Simulation summary

- AlGa5As6 (Cm): HSE03 computed minimum vertical band gap 1.029 eV
- ZrTi₃O₈ (Cmmm), under biaxial strain of -2.4% in the (010) plane, other dimensions fixed: DFT (PBE) orientationally averaged effective hole mass (harmonic average) 2.784 m₀, E(ε) − E(0) 26.77 meV atom⁻¹, average in-plane normal stress (+ tensile, − compressive) -16.32 GPa
- GaAl₂P₃ (Cmc2₁), 56% unlike-species pairs, Cmc21 ordering: HSE06@PBE computed minimum vertical band gap 2.487 eV
- rubidium selenide (Fm3̄m), keeping the Rb₂S lattice: DFT (PBEsol) static ε_r 5.4
- 10H-SiC (P3m1), at 15 GPa: r2SCAN meta-GGA cell volume per atom 9.7 Å³ per atom; vs lab value: SiC (P3m1) at ambient pressure: volume 10.34 Å³/atom (diffraction)
- MnRuO₃ (R3c), ε_biax = +2% in the (0001) plane: PW91 magnetic moment per atom 0.60 Bohr magnetons per atom
- VSnS₄ (C2/m), +2.4% strain along the [001] axis, no transverse cell relaxation: PBE+D3(BJ) density of states within about 0.2 eV of the Fermi energy 0.462 states/eV per atom, spin polarisation in the vicinity of the Fermi level 53.83 %, largest atomic spin magnetic moment 0.746 μB, E(ε) − E(0) 4.609 meV atom⁻¹, uniaxial stress (tension positive) 3.281 GPa
- WMoN2 (Pmm2): PBE+SOC density of states within about 0.2 eV of the Fermi energy 0.510 states/eV per atom, Fermi velocity averaged over the Fermi surface 5.470 10⁵ m/s